B5P3Sb2 [R3m], +3% biaxial strain in the (0001) plane / PBEsol / volume 15 Å³/atom
Sn4Pb [I4/m] / WC / theoretical bandgap energy 0.0 eV
BaCaHf2O6 [Imm2] / MS0 / formation energy per atom -3.6 eV per atom
YScIn2N4 [I-4m2], +4.5% biaxial strain in the (001) plane / B1WC / theoretical minimum direct energy gap 2.425 eV
Cs2AgBiCl6 double perovskite, -0.8% biaxial strain in the (001) plane / MACE-MPA-0 (machine-learned potential) / volume 33 Å³/atom; vs experimental value: unstrained Cs2AgBiCl6 (Fm-3m): volume 31.43 Å³/atom (293 K, diffraction)
Mg2Pd2Al [Immm], +1% uniaxial strain along [001] / r²SCAN / distance from aluminum to the furthest atom in its first coordination sphere 2.457 Å / average Poisson strain -0.207 %
ScTiP2 [R-3m], at 5 GPa / r2SCAN+D3(BJ) / volume 16 Å³/atom
ZrTaFe2 [P4/mmm] / HSE06 (remark: doubtful; without LO-TO splitting) / highest optical phonon frequency at Γ 199 1/cm